CHGNet 0.3.0 (machine-learned potential) predicts that B1 germanium carbide has a volume of 10.3 Å³/atom.

PET-OMAD-S (machine-learned potential) gives BaSrZrNbO$_6$ (P4mm, no. 99) (-2.4% biaxial strain in the (100) plane) a volume of 13.3 Å³/atom.

PET-OMat-S (machine-learned potential) gives TiSi$_2$O$_6$ (C222, no. 21) a volume of 16.0 Å³/atom.

PBE+U predicts that Ag2NiV3O8 (R-3m) has a volume of 12.0 Å³/atom.

PET-OMat-S (machine-learned potential) predicts that AgCu$_2$Al$_3$ (Fmm2, no. 42) has a volume of 15.2 Å³/atom.

SevenNet-l3i5 (machine-learned potential) gives WGeSi (Cm, no. 8) (-1.5% uniaxial strain along [010]) a volume of 14.5 Å³/atom.

r2SCAN+rVV10 predicts that WSnS4 (Pmma) (+0.5% uniaxial strain along [010]) (remark: doubtful: it relaxed to a cell whose proportions differ from the given one's by over 8%) has a volume of 21.3 Å³/atom.

DFT-PBEsol gives Cd2SSe (P-4m2) a volume of 26.5 Å³/atom.

DFT-PBEsol predicts that Al4PAs3 (Pmm2) (+3% biaxial strain in the (001) plane) has a volume of 22.9 Å³/atom.

DFT-PBEsol gives CdHgTe$_2$ (R3m, no. 160) (+4.5% uniaxial strain along [0001]) a volume of 34.9 Å³/atom.

DFT-PBEsol predicts that Ga$_3$AlO$_6$ (Cm, no. 8) (-2% uniaxial strain along [010]) has a volume of 10.1 Å³/atom.

DFT-PBEsol predicts that NbZrO4 (P-4m2) has a volume of 10.7 Å³/atom.

PET-OMat-S+D3(BJ) (machine-learned potential) predicts that HfZr$_2$TiO$_8$ (Cm, no. 8) (+1.5% uniaxial strain along [100]) has a volume of 13.6 Å³/atom.

MACE-MPA-0 (machine-learned potential) predicts that NbMoC (P4/nmm, no. 129) has a volume of 13.2 Å³/atom.

r2SCAN+D3(BJ) predicts that Bi2Sb2S3Se3 (R3m) (at 4 GPa) has a volume of 24.4 Å³/atom.

DFT-PBEsol predicts that Al$_2$PAs (P3m1, no. 156) has a volume of 21.7 Å³/atom.

DFT-r2SCAN gives B20 cobalt monogermanide (at 8 GPa) a volume of 11.5 Å³/atom.

SevenNet-l3i5 (machine-learned potential) predicts that MoReP$_2$ (P-3m1, no. 164) has a volume of 14.4 Å³/atom.

PBE+U predicts that Na$_4$BaGdSi$_8$ (Ima2, no. 46) has a volume of 24.2 Å³/atom.

PET-OMat-S+D3(BJ) (machine-learned potential) gives InGa$_3$As$_4$ (Cm, no. 8) a volume of 24.3 Å³/atom.

DFT-PBE gives SrPbRu$_2$O$_6$ (I-42m, no. 121) (+2.4% biaxial strain in the (100) plane) a volume of 12.8 Å³/atom.

DFT-PBEsol gives Mo$_4$GaSe$_8$ (F-43m, no. 216) (-1.6% biaxial strain in the (001) plane) a volume of 19.6 Å³/atom. Measurements on unstrained Mo4GaSe8 (F-43m) find a volume of 20.20 Å³/atom (100 K, diffraction).

PET-OMat-S (machine-learned potential) gives ZrNbCN (P4/mmm, no. 123) a volume of 11.8 Å³/atom.

PBE+U gives Co$_2$Cr$_2$Nb$_2$O$_9$ (Cc, no. 9) a volume of 11.7 Å³/atom.

PET-MAD-S 1.6 (machine-learned potential) gives WTi2SnS8 (C2/m) (-1% uniaxial strain along [001]) a volume of 20.4 Å³/atom.

PET-MAD-S 1.6 (machine-learned potential) gives AgHgIn6 (P-6m2) (-1.5% biaxial strain in the (0001) plane) (remark: doubtful: it relaxed to a cell whose proportions differ from the given one's by over 8%) a volume of 24.2 Å³/atom.

CHGNet 0.3.0 (machine-learned potential) predicts that γ-Ag$_5$Zn$_8$ (-1.5% uniaxial strain along [111]) has a volume of 16.1 Å³/atom. Experiment gives unstrained Ag5Zn8 (I-43m) a volume of 15.62 Å³/atom (diffraction).

rev-vdW-DF2 predicts that MoSbF (P-6m2, no. 187) has a volume of 18.6 Å³/atom.

DFT-PBE gives KCaWNbO6 (F-43m) (at a pressure of 2.5 GPa) a volume of 12.6 Å³/atom.

DFT-PBEsol predicts that Ti$_2$WAl$_5$ (Pmm2, no. 25) (-2% biaxial strain in the (001) plane) has a volume of 15.1 Å³/atom.

MACE-MPA-0 (machine-learned potential) predicts that Sr2CuTeO6 (I4/m) has a volume of 13.1 Å³/atom. As measured, it has a volume of 12.49 Å³/atom (diffraction).

PBE+D3(BJ) gives In$_2$SeS (R3m, no. 160) a volume of 27.8 Å³/atom.